Calculated properties

1. B5NP4 in #8: PBEsol directionally averaged hole effective mass (harmonic mean) 0.291 m0
2. TlGaSSe, freestanding sheet: PBEsol (remark: doubtful) ionization potential (IP) 5.6 eV
3. Na2O in Pn-3m: PBE elastic stiffness c11 25.41 GPa, elastic stiffness c12 29.17 GPa, elastic stiffness c44 15.07 GPa
4. intermetallic ScCu2 in #139: PBEsol mean atomic volume 15 A^3/atom
5. MgSe in P63mc, on the lattice of MgS: PBE directionally averaged hole effective mass (harmonic mean) 0.580 m0
6. S in #152: LDA (remark: without LO-TO splitting) top zone-centre optical mode 437 1/cm; vs observed: S (orthorhombic S8, Fddd): highest zone-centre phonon = 470 cm⁻¹ (powder, Raman)
7. InSe, sheet, +1.5% biaxial strain in its plane: MS2 ionization potential (IP) 6.1 eV
8. LiH2N in #70: MACE-MPA-0+D3(BJ) (machine-learned potential) ΔEf -0.7 eV atom⁻¹; vs observed: LiH2N (I-4): formation enthalpy = -179.5 kJ/mol (single crystal, 298 K)
9. magnesium iodide (MgI2), freestanding sheet, +1.6% uniaxial strain in its plane, at right angles to a shortest lattice vector, other dimensions held: vdW-DF-cx (remark: without LO-TO splitting) top zone-centre optical mode 301 1/cm
10. CaGa2P2 in P63/mmc, +2.4% biaxial strain in the (0001) plane, other dimensions held: CHGNet 0.3.0 (machine-learned potential) frequency of the lowest Γ-point optical mode (negative values denote imaginary frequencies) 30.94 1/cm
11. ordered Sn0.25Si0.75 in #156, on the lattice of GeSi3: SCAN computed VBM–CBM gap 0.0 eV
12. GaScNAs in P3m1: r2SCAN CBM effective mass 0.67 m0
13. corundum-type In2O3 in R-3c: r2SCAN CBM effective mass 0.19 m0; vs observed: In2O3 (cubic, Ia-3): electron mass = 0.3 m_e
14. Sr2CP2Cl2 in #12, -3% biaxial strain in the (001) plane, other dimensions held: PBE (remark: without LO-TO splitting) top zone-centre optical mode 1296 1/cm
15. CaH12O6Br2 in #150, -0.5% uniaxial strain along [0001]: LAK mean atomic volume 11 A^3/atom; vs observed: unstrained CaH12O6Br2 (P321): volume = 11.04 Å³/atom (diffraction)
16. akimotoite (MgSiO3) in #148, -2% biaxial strain in the (0001) plane: PET-OMat-S (machine-learned potential) energy relative to the unstrained structure 12.31 meV atom⁻¹, ⟨σ∥⟩ (tension positive) -11.19 GPa